Formula; Symmetry; System; Theory; Result; experiment
Ru; -; -; r²SCAN; "mean density of states in a window of roughly ±0.2 eV centred on EF 0.777 states/eV per atom; average band velocity magnitude at EF 6.798 10⁵ m/s"; -
cubic diamond (C); -; (001) biaxial strain, ε = +2%; GW (G₀W₀@PBE); calculated minimum direct energy gap 6.867 eV; unstrained C (Fd-3m): smallest direct gap 7.3 eV (ultraviolet reflectance with Kramers-Kronig analysis)
NaV2O4; Fd-3m; -; r²SCAN; V/N 11 Å3/atom; NaV2O4 (C2/c): volume 11.58 Å³/atom (293 K, diffraction)
PtVTe4; P2/m; +4.5% shear deformation between [100] and [010]; PBE+D3(BJ); "mean density of states in a window of roughly ±0.2 eV centred on EF 0.589 states/eV per atom; near-EF spin polarization 45.89 %; highest spin magnetic moment among all atomic sites 1.610 Bohr magnetons; E_strained − E_unstrained 4.670 meV per atom; τ_shear 1.355 GPa"; -
GaAlO3; Pnma; -; MACE-MPA-0 (machine-learned potential); enthalpy of formation -2.5 eV per atom; -
ScVPSb; P63mc; at 5 GPa; PW91; V/N 18 Å3/atom; -
Cs2HgF4; I4/mmm; +3% biaxial strain in the (001) plane; LDA; strain perpendicular to the (001) plane -2.368 %; -
Sn3S2Se; P-3m1; -; GGA-PBEsol; "isotropic shear modulus μ (Hill approximation) 30.84 GPa; Young's modulus (Voigt–Reuss–Hill average) 78.70 GPa; second-order elastic constant C11 98.15 GPa; second-order elastic constant C12 30.10 GPa; second-order elastic constant C13 47.45 GPa; second-order elastic constant C33 79.90 GPa"; -
NbTaCN; Cm; ε_[100] = -2.4%, uniaxial; GGA-PBE; "mean density of states in a window of roughly ±0.2 eV centred on EF 0.509 states/eV per atom; average band velocity magnitude at EF 3.431 10⁵ m/s; E_strained − E_unstrained 9.075 meV per atom; uniaxial normal stress (compression negative) -10.78 GPa"; -
CuPt-ordered InGaAs2; R3m; +1.5% uniaxial strain along [0001], other dimensions held; SevenNet-0+D3(BJ) (machine-learned potential); "E_strained − E_unstrained 1.671 meV per atom; uniaxial normal stress (compression negative) 1.389 GPa"; -
Ir8HfSc3; R3m; -; BLYP; mean density of states in a window of roughly ±0.4 eV centred on EF 0.766 states/eV per atom; -
BaSr2Sn3O9; P4/mmm; -1.6% biaxial strain in the (001) plane; GGA-PBEsol; V/N 13 Å3/atom; -
GaScYN3; Imm2; -; LDA; calculated band-gap energy 0.8 eV; -
Zn2NCl; P3m1; (0001) biaxial strain, ε = +2%; PBE+D3(BJ); strain perpendicular to the (0001) plane -1.005 %; -
Ga3Sc2AlN6; P3m1; ε_[0001] = +2%, uniaxial; MACE-MPA-0 (machine-learned potential); "E_strained − E_unstrained 5.061 meV per atom; uniaxial normal stress (compression negative) 8.054 GPa"; -
C15 Al2Ca; -; pressurized to 0.5 GPa; LAK; V/N 21 Å3/atom; Al2Ca (Fd-3m) at ambient pressure: volume 21.49 Å³/atom (diffraction)